Calculated properties

- CaZrPbO5 [P-1]: r2SCAN+rVV10 average volume per atom 14.0 Å³ per atom
- Ti [Fddd]: PBEsol average volume per atom 16.5 Å³ per atom [expt.: Ti (P63/mmc): volume 17.66 Å³/atom (diffraction)]
- Ca2Pd4SiGeP2 [Amm2]: r2SCAN average volume per atom 17.3 Å³ per atom
- Hg3Sb2AsP3 [P31m]: r2SCAN+D3(BJ) average volume per atom 27.8 Å³ per atom
- LuGaB2O6 [R-3]: PBEsol average volume per atom 9.9 Å³ per atom
- akimotoite (MgSiO3): PET-OMAD-S (machine-learned potential) average volume per atom 8.8 Å³ per atom [expt.: volume 8.75 Å³/atom (diffraction)]
- PtSb2 [Fm-3m]: r2SCAN+rVV10 average volume per atom 23.6 Å³ per atom [expt.: PtSb2 (Pa-3): volume 22.28 Å³/atom (diffraction)]
- ZrSnPtS6 [P3m1]: r2SCAN+D3(BJ) average volume per atom 21.4 Å³ per atom
- La3Tl3Se2STe3 [Cm]: MS0 average volume per atom 34.7 Å³ per atom
- Rb2H2Te [C2/c], (100)-plane biaxial strain: -0.8%: r2SCAN average volume per atom 31.3 Å³ per atom
- Rb2NaInCl6 [Fm-3m]: r2SCAN average volume per atom 28.3 Å³ per atom
- SrPd2Al3 [P6/mmm]: PBEsol average volume per atom 18.5 Å³ per atom
- SrCuSeF [P4/nmm], +2% [110] uniaxial strain: PET-OMAD-S (machine-learned potential) average volume per atom 17.6 Å³ per atom [expt.: unstrained SrCuSeF (P4/nmm): volume 18.25 Å³/atom (diffraction)]
- body-centered tetragonal In, +2% [001] uniaxial strain: PBEsol average volume per atom 25.6 Å³ per atom [expt.: unstrained In (I4/mmm): volume 26.14 Å³/atom (diffraction)]
- HfTe2 [R-3m]: optB86b-vdW average volume per atom 30.9 Å³ per atom
- ordered Sr0.5Ca0.5I2 [Cmmm]: PBEsol average volume per atom 44.1 Å³ per atom
- ordered GeS0.5Te0.5 [Cm]: r2SCAN (remark: doubtful: it relaxed to a cell whose proportions differ from the given one's by over 8%) average volume per atom 25.0 Å³ per atom
- CdMg6S7 [R3m]: HSE06 average volume per atom 23.1 Å³ per atom
- CoNi5Al2 [I4/mmm]: r2SCAN+rVV10 average volume per atom 11.0 Å³ per atom
- AgGaTe2 [I-42d]: AM05 average volume per atom 30.8 Å³ per atom [expt.: volume 29.51 Å³/atom (diffraction)]
- MgAg2Al2 [C2/m], (001)-plane biaxial strain: +3.6%: LDA average volume per atom 17.0 Å³ per atom
- Ag4HF3 [Pm-3m]: r2SCAN average volume per atom 14.2 Å³ per atom
- GeMo3C3Sn [Amm2]: HSE06 average volume per atom 15.5 Å³ per atom
- ScAgCd2 [Fm-3m], +1.6% biaxial strain in the (111) plane: PBEsol average volume per atom 19.5 Å³ per atom